Calculated properties

compound; symmetry; functional; V/N [Å3/atom]; experiment
erbium aluminum oxide Er₃Al₅O₁₂; Ia3̄d, #230; B3LYP; 11; volume 10.78 Å³/atom (293 K, diffraction)
SbF3; Ama2; BEEF-vdW; 19; volume 16.76 Å³/atom (diffraction)
Cu₃Mg(OH)₆Cl₂; P3̄m1, #164; rev-vdW-DF2; 11; volume 10.88 Å³/atom (293 K, diffraction)
SbO₂; Pna2₁, #33; HSE06; 13; volume 12.81 Å³/atom (diffraction)
Ti2AlN; P63/mmc; PBE0; 13; -
tetragonal BiOI; P4/nmm; optB86b-vdW; 25; volume 24.16 Å³/atom (diffraction)
cubic NaClO₃; -; PBE0; 14; volume 14.24 Å³/atom (diffraction)
Heusler Pd₂MnSn; -; HSEsol; 16; volume 16.25 Å³/atom (diffraction)